{"compound": "dolomite C2CaMgO6", "method": "PBEsol", "remark": "without LO-TO splitting", "ω_max(Γ) [cm-1]": 1437, "observed": "highest zone-centre phonon = 1441 cm⁻¹ (295 K, Raman)"}
{"compound": "tantalum nickel arsenide TaNi2As2", "space_group": "P-3m1, no. 164", "method": "PBEsol", "remark": "without LO-TO splitting", "ω_max(Γ) [cm-1]": 316}
{"compound": "ordered Hf0.5Ti0.5Pd2Al", "space_group": "P-6m2, no. 187", "method": "PET-OMat-S (machine-learned potential)", "remark": "without LO-TO splitting", "ω_max(Γ) [cm-1]": 320}
{"compound": "rubidium scandium oxide RbScO2", "space_group": "I-42d, no. 122", "method": "MACE-MPA-0 (machine-learned potential)", "remark": "without LO-TO splitting", "ω_max(Γ) [cm-1]": 682}
{"compound": "CuMg3Zn2 intermetallic", "space_group": "Amm2, no. 38", "method": "PET-OMat-S (machine-learned potential)", "remark": "without LO-TO splitting", "ω_max(Γ) [cm-1]": 278}
{"compound": "yttrium gold arsenide YAu5As", "space_group": "P4/mmm, no. 123", "method": "MACE-MPA-0 (machine-learned potential)", "remark": "without LO-TO splitting", "ω_max(Γ) [cm-1]": 146}
{"compound": "BeAu2Br4", "space_group": "I-42m", "method": "r²SCAN", "remark": "without LO-TO splitting", "ω_max(Γ) [cm-1]": 466}
{"compound": "barium strontium cadmium sulfide Ba2SrCdS4", "space_group": "P2/m, no. 10", "method": "PBEsol", "remark": "without LO-TO splitting", "ω_max(Γ) [cm-1]": 257}